Computed values

At the WC level, ZnCd3In2P2N8 in P1 shows a hole effective mass mh* harmonically averaged over directions of 1.003 m0.
According to r²SCAN, In3Al2As4Sb in R3m (remark: without LO-TO splitting) has a top zone-centre optical mode of 359 cm-1.
According to r²SCAN, K2SnSeTe in P2_1/m has a cell volume per atom of 39 Å³/atom.
At the HISS level, Au2CuSn in R3m shows a softest optical mode frequency at q = 0 (negative if unstable) of 69.97 cm-1.
According to rVV10, SnCdSeTe in P63mc has a B0 of 23 GPa.
According to r²SCAN, HgZn3S2Se2 in Pmm2 has an enthalpy of formation of -0.7 eV/atom.
At the HSE level, CdZn4SSe4 in R3m shows an enthalpy of formation of -0.8 eV/atom.
At the HSE level, PbSc2SnO6 in R3 shows a calculated direct band gap of 3.603 eV, a hole effective mass mh* harmonically averaged over directions of 2.255 m0, a Hill-averaged shear modulus GH of 64.33 GPa, a Hill-averaged Young's modulus of 169.1 GPa, an elastic tensor component C11 of 270.4 GPa and an elastic tensor component C12 of 131.1 GPa.
At the MACE-MPA-0 (machine-learned potential) level, Hf2GaC in P63/mmc shows a softest optical mode frequency at q = 0 (negative if unstable) of 50.59 cm-1.
At the r²SCAN level, stishovite (silica) in P4_2/mnm (uniaxial strain ∥ [100]: -1%) shows a ΔE vs. the undeformed cell of 0.951 meV/atom and a σ (uniaxial, tension positive) of -3.529 GPa.
At the r²SCAN level, Pd5Pb7 in I4mm (keeping the Pd5Sn7 lattice) shows an average DOS within approximately ±0.4 eV of the Fermi level of 0.404 states/eV per atom.
At the GGA-PBEsol level, V5Si in Cmmm (remark: without LO-TO splitting) shows a top zone-centre optical mode of 393 cm-1.
At the PBEsol on HSE06 bands+SOC level, wurtzite boron phosphide (ε_biax = -1% in the (0001) plane) shows a μp normal to the strained plane at 300 K of 1667 cm² V⁻¹ s⁻¹. Experimentally, unstrained BP (adamantine, F-43m) has a hole mobility of 500 cm²/(V s) (300 K, Hall mobility).
According to BEEF-vdW, Ru4NiPdAl4 in Amm2 (remark: doubtful: the cell and its end members may not have kept one structure) has a ΔE_mix vs. I4mm Ru2NiAl2 and I4mm Ru2PdAl2 of 18.60 meV/atom.
According to HSEsol, Y2SiSe in P4/mmm has a B0 of 81 GPa.
At the BEEF-vdW level, Pd2InCu3 in P4/mmm shows an enthalpy of formation of -0.1 eV/atom.
According to HLE16, Co4P4SeS3 in R3 (remark: doubtful) has a mean high-frequency relative permittivity of 25.50 and a long-wavelength index of refraction (isotropic average) of 5.050.
At the r²SCAN level, cotunnite hafnium oxide in Pnma (uniaxial strain ∥ [010]: -1%) shows a static k value of 26. In experiments on unstrained HfO2 (phase not stated), the static permittivity is 25 (298 K).
At the GGA-PBEsol level, Sr2Mg2SiGe in P4mm shows a B0 of 44 GPa.
At the r²SCAN level, SrSbBiO6 in P312 (uniaxial strain ∥ [11-20]: -1.5%) shows a calculated E_gap of 2.4 eV.
At the optB86b-vdW level, InB4PSb3As in P1 (remark: doubtful: it includes the strain energy of another functional's geometry) shows a ΔE_mix vs. I-4 InB4PSb4 and I-4 InB4PAs4 of 15.67 meV/atom.
At the r²SCAN level, Mo5PtAl2 in P-4m2 shows an electron-phonon resistivity at 300 K of 70 μΩ-cm.
According to LDA, Ga3AlN4 in P-43m (+2.4% biaxial strain in the (001) plane) has a calculated E_gap of 2.2 eV. Experiment gives Ga3AlN4 (alloy, P63mc) a band gap of 3.95 eV (film, 106 nm, 300 K, spectroscopic ellipsometry).
At the GGA-PBEsol level, In2Al3AsBi4 in R3m shows an enthalpy of formation of 0.1 eV/atom.
At the optB88-vdW level, In2AlGa3P6 in P1 (remark: doubtful: it includes the strain energy of another functional's geometry) shows an enthalpy of formation of -0.4 eV/atom.
At the CAM-B3LYP level, CdPb2S3 in Immm shows a calculated E_gap of 3.6 eV.
At the r2SCAN+D3(BJ)+SOC level, Ba2SrO3 in Cmcm (1.5 GPa) shows a cell volume per atom of 19 Å³/atom.
At the GGA-PBEsol level, Ni2P in Fm-3m shows a calculated E_gap of 0.0 eV. In experiments on Ni2P (P-62m), the band gap is 0 eV (metallic, no gap).
According to HSE, Na2Bi2O2SSe in P4mm has a calculated direct band gap of 2.084 eV.
According to WC, In5As4Sb in I-4m2 (+0.8% uniaxial strain along [001]) has a calculated E_gap of 0.0 eV.
At the r²SCAN level, Mg4Si3GeN8 in P1 shows a static k value of 8.
At the r²SCAN level, MgSb2C2 in P-3m1 shows a theoretical density of 5.362 g/cc, a mean nearest-neighbour distance of 2.271 Å, a unit-cell parameter a of 3.315 Å, a cell length c of 9.495 Å and a mean bond length between the Sb site and its 4 nearest neighbours of 2.488 Å.